Calculated properties

Within DFT-HSE06, HfVN₂ [P4/mmm] is found to have a calculated band gap of 0.0 eV.
ScGaP₂O₈ [P-4] ((001) in-plane biaxial strain of +2%) was studied in DFT-PBEsol (remark: doubtful), where its harmonic mean of the directional hole effective masses equals 4.965 m_e.
Hg₂Zn₆S₇Se [P3m1] ((11-20) in-plane biaxial strain of -2%) was studied in DFT-PBE, where its a equals 3.913 angstrom, its lattice constant c equals 25.63 angstrom, its ρ equals 5.256 g/cm^3, its mean NN distance equals 2.365 angstrom, its minimum first-shell coordination distance d_min of S equals 2.322 angstrom and its longest center-to-vertex distance in the S coordination polyhedron equals 2.540 angstrom.
Measurements on MgO (Fm-3m) find a volume of 9.33 Å³/atom (diffraction). Within SCAN, MgO [Fm-3m] is found to have a volume per atom of 9 Å^3/atom.
Within r2SCAN+rVV10, Sc₆FeSb₂ [P-62m] ((0001) in-plane biaxial strain of -1%) is found to have a calculated band gap of 0.0 eV.
NbWCN [Pmm2] ((010) in-plane biaxial strain of -3%) was studied in PET-OMat-S (machine-learned potential), where its E_strain equals 51.19 meV atom⁻¹ and its half-trace of the in-plane stress tensor (compression negative) equals -25.86 GPa.
Within DFT-PBEsol, Pt2Ni2GeSi3 [Pm] is found to have an a of 5.321 angstrom, a b of 3.506 angstrom, a lattice constant c of 5.892 angstrom, a ρ of 10.04 g/cm^3, a mean NN distance of 2.347 angstrom and a β (conventional cell) of 90.26 degrees.
TaNbS5 [Pm] was studied in rSCAN, where its mean density of states in a window of roughly ±0.2 eV centred on E_F equals 0.545 states/eV per atom.